Benchmark for RbSb4F13 (I4/m)

Volume: measured: 16.92 Å³/atom (diffraction) | calculated: HSE06+D3 16.52 Å³/atom; r2SCAN+rVV10 15.82 Å³/atom; r2SCAN+D3 16.16 Å³/atom